Simulation summary

When ZnInAsSe (R3m) (biaxial ε$_∥$ = +1%, (0001) plane) is calculated with MACE-MPA-0 (machine-learned potential), the volume is 27 Å³/atom.

We ran r²SCAN on ScIn$_2$S$_4$Br (C2/m) and found that its theoretical smallest direct gap is 1.020 eV.

We ran PET-OMAD-S (machine-learned potential) on the lutetium oxide LuO$_2$ (P$\bar{1}$) (remark: without LO-TO splitting) and found that its highest zone-center phonon frequency is 1023 cm-1.

When CoNi$_2$Al intermetallic (R$\bar{3}$m) is calculated with r²SCAN, the density is 7.429 g/cm³, the mean distance to the nearest neighbour is 2.476 Å, the lattice constant a is 2.573 Å, the lattice constant c is 23.77 Å and the mean distance from the Al site to its 12 nearest neighbours is 2.524 Å.

When HgZn$_5$Se$_2$Te$_4$ (P3m1) is calculated with Stillinger-Weber (force field), the bulk modulus is 59 GPa.

When FeGaPb (F-43m) is calculated with GGA-PBEsol (remark: not the ground state), the lowest optical phonon at the zone centre (negative if imaginary) is 131.3 cm⁻¹.

When TiIrCoAl intermetallic (F$\bar{4}$3m) is calculated with PET-OMat-S (machine-learned potential), the shear modulus (Hill average) is 71.83 GPa, the Young's modulus (Hill average) is 191.7 GPa, the elastic constant C11 is 243.2 GPa, the elastic constant C12 is 167.5 GPa, the elastic constant C44 is 110.2 GPa and the Poisson's ratio (Hill average) is 0.334.

We ran PET-OMAD-S (machine-learned potential) on D022 TiAl$_3$ (I4/mmm) and found that its elastic constant C44 is 89.55 GPa, its Poisson's ratio (Hill average) is 0.177, its longitudinal speed of sound in a polycrystal is 7.835 km/s, its transverse speed of sound in a polycrystal is 4.909 km/s and its elastic Debye temperature is 644.2 K. When it is measured, the C44 is 92 GPa (tetragonal, single crystal), the Poisson's ratio is 0.18 and the Debye temperature is 681 K (single crystal, 295 K, from elastic constants, ultrasonic velocities).

We ran DFT-LDA on Sr$_2$AuZn intermetallic (Amm2) (remark: doubtful: it includes the strain energy of another functional's geometry) and found that its formation energy is -0.5 eV/atom.

We ran r²SCAN on LuAgSSe (R$\bar{3}$m) (biaxial ε$_∥$ = +1.5%, (11$\bar{2}$0) plane) and found that its energy relative to the unstrained cell is 1.877 meV/atom and its mean in-plane stress, positive in tension is 0.882 GPa.

We ran DFT-LDA on Cu$_2$ZnSiS$_2$Se$_2$ (Fmm2) and found that its theoretical smallest direct gap is 0.805 eV.

We ran r²SCAN on fergusonite LaNbO$_4$ (C2/c) ([001] axis strained uniaxially by +1.6%) and found that its lattice constant a is 7.520 Å, its lattice constant b is 11.60 Å, its lattice constant c is 5.325 Å, its density is 5.802 g/cm³, its mean distance to the nearest neighbour is 1.972 Å and its shortest distance from Nb to its first shell of neighbours is 1.856 Å. In the lab, LaNbO4 (monoclinic fergusonite, C2/c) shows a = 5.558, b = 11.529, c = 5.201 Å (300 K, I2/a setting, powder XRD, on the paper's own axes). In the lab, unstrained LaNbO4 (monoclinic, C2/c) shows a density of 5.906 g/cm³ (powder, X-ray density, XRD unit cell).

We ran GGA-PBEsol on the potassium cesium lithium sulfide KCsLi$_2$S$_2$ (P4mm) and found that its mean electron effective mass is 0.35 m_e.

We ran HSE on ZnBiS$_2$Cl (C2/m) and found that its elastic Debye temperature is 241.4 K.

When the barium indium phosphide BaInP (P3m1) is calculated with N12, the volume is 30 Å³/atom.

We ran GGA-PBEsol on W$_3$Ti intermetallic (Pmm2) and found that its electron-phonon coupling constant λ is 0.510 and its electrons' mean free path at 300 K is 2.957 nm.